Calculated properties

compound  symmetry  case  functional  remark  result  expt.
SrHfTa2O8 (strontium hafnium tantalum oxide)  Cm  under biaxial strain of -0.75% in the (001) plane  PBEsol  -  volume 13.3 Å^3/atom  -
Sc2GaAlSe6 (scandium gallium aluminum selenide)  R3  -  MACE-MPA-0 (machine-learned potential)  -  min. optical phonon freq. at Γ (imag. as negative) 67.01 cm^-1  -
LiI  P63mc  +2.4% biaxial strain in the (0001) plane, other dimensions held  GW (G0W0 from PBE)  -  calculated band gap Eg 6.30 eV  LiI (P63mc): optical gap 6.12 eV (film, exciton spectrum)
SrAl2HfO6 (strontium aluminum hafnium oxide)  R32  -  PBEsol  doubtful: it includes the strain energy of another functional's geometry  ΔEf -3.11 eV per atom  -
ScGaAl2N4  P4mm  -3% uniaxial strain along [100]  PBE  -  E(ε) − E(0) 11.71 meV atom⁻¹; σ_uniaxial (tensile > 0) -13.21 GPa  -
rhombohedral barium titanate  -  -  PBE  without LO-TO splitting  top zone-centre optical mode 553 cm^-1  highest zone-centre phonon 522 cm⁻¹ (single crystal, Raman scattering)
Zr2AlS3 (zirconium aluminum sulfide)  P-3m1  at 0.5 gigapascals  PBE  -  volume 18.2 Å^3/atom  -
γ-Si3N4  Fd-3m  -  PBEsol  doubtful: it includes the strain energy of another functional's geometry  energy difference ΔE with respect to the P63/m phase 70.78 meV atom⁻¹  -
CSi2O6  C2  -  HSE06@PBE  -  calculated band gap Eg 8.26 eV  -
VPt3Te8 (vanadium platinum telluride)  P2/m  -  r²SCAN  -  net magnetization 0.18 Bohr magnetons per atom  -
PtPdIn2 intermetallic  C2/m  -  PET-OMAD-S (machine-learned potential)  -  ΔEf -0.34 eV per atom  -
ordered In0.75Ga0.25As  P-43m  -  MACE-MPA-0+D3(BJ) (machine-learned potential)  -  ΔEf -0.20 eV per atom  -
NaLiCrO4 (sodium lithium chromium oxide)  Cmcm  shear strain of +4.5% between the [001] and [100] directions  optB88-vdW  -  E(ε) − E(0) 2.353 meV atom⁻¹; shear stress component 1.313 GPa  -
corundum-type indium oxide  -  -  r²SCAN  -  calculated band gap Eg 1.82 eV  optical gap 3.7 eV (corundum (α))
hafnium silicate (HfSiO4)  P21/c  -  PBE0@PBE  -  calculated band gap Eg 5.79 eV  HfSiO4 (amorphous): band gap 6.0 eV
Zn4SeS3  P-43m  -  PBE+U  -  volume 21.1 Å^3/atom  -
ordered Zr0.25Ti0.75Si  Pmmm  -  PBEsol  -  a-axis length 3.685 Å; length of lattice vector b 4.260 Å; lattice parameter c 7.641 Å; density ρ 4.806 g/cm^3; mean nearest-neighbour distance 2.631 Å  -
Ag2CuSn  P3m1  at 20 GPa  r²SCAN  -  volume 15.5 Å^3/atom  -
FeCoPtNi  Pmm2  +1.6% uniaxial strain along [010]  PBE  -  DOS near EF (about ±0.2 eV) 0.991 states/eV per atom; avg. Fermi velocity vF 2.824 10⁵ m/s; spin polarization near the Fermi level -61.58 %; maximum local spin moment 2.758 Bohr magnetons  -
ordered Mg0.5Zn0.5O  R-3m  under biaxial strain of +0.75% in the (0001) plane  PBE  -  electron effective mass 0.26 m0  -
silica (SiO2)  Ima2  under biaxial strain of +0.8% in the (001) plane  non-SCC DFTB (tight binding)  -  E(ε) − E(0) 0.913 meV atom⁻¹; mean in-plane stress σ∥ (positive = tensile) 1.086 GPa  -
SnGe2SiO8  Pmmm  under biaxial strain of -0.75% in the (001) plane  PBE  -  calculated lowest direct band-gap energy E_dir 1.540 eV  -
DyRh3C (dysprosium rhodium carbide)  Pm-3m  -  revPBE+U  -  net magnetization 1.00 Bohr magnetons per atom  -
cubic calcium fluoride  -  under biaxial strain of -1% in the (001) plane  PBEsol  -  volume 13.1 Å^3/atom  unstrained CaF2 (Fm-3m): volume 13.50 Å³/atom (100 K, diffraction)
Nb3VC2N2  Cm  -  PET-OMat-S (machine-learned potential)  -  ΔEf -0.65 eV per atom  -
KLiBr3  R-3c  -  PBE  -  DOS near EF (about ±0.2 eV) 1.105 states/eV per atom  -
CsCl-type SiCo  Pm-3m  -  PBEsol  without LO-TO splitting  top zone-centre optical mode 283 cm^-1  SiCo (B20 cubic, P213): highest zone-centre phonon 423.4 cm⁻¹ (single crystal, 40 K, inelastic neutron scattering)
Cs3MgCl5  I4/mcm  -  PBEsol  -  B0 13 GPa  -
silicon carbide (SiC)  P3m1  -  GFN1-xTB (tight binding)  doubtful: it relaxed to a cell whose proportions differ from the given one's by over 8%  C11 272.1 GPa; C12 119.8 GPa; C13 22.27 GPa; C33 110.4 GPa; C44 -78.35 GPa  -
AgCuAl2 intermetallic  Cm  under uniaxial strain of -0.8% in the [001] direction  PBE  -  DOS near EF (about ±0.2 eV) 0.323 states/eV per atom; avg. Fermi velocity vF 9.986 10⁵ m/s; E(ε) − E(0) 0.333 meV atom⁻¹; σ_uniaxial (tensile > 0) -0.830 GPa  -
B6N5As  Cm  -  rev-vdW-DF2  -  density ρ 2.531 g/cm^3; mean nearest-neighbour distance 1.500 Å; a-axis length 13.15 Å; length of lattice vector b 2.555 Å; lattice parameter c 8.854 Å; conventional unit cell angle β 112.3 degrees  -
bismuth telluride (Bi2Te3)  R-3m  (0001) plane strained biaxially by +1.6%, remaining dimensions unchanged  PET-OMAD-S+D3(BJ) (machine-learned potential)  -  min. optical phonon freq. at Γ (imag. as negative) 42.91 cm^-1  -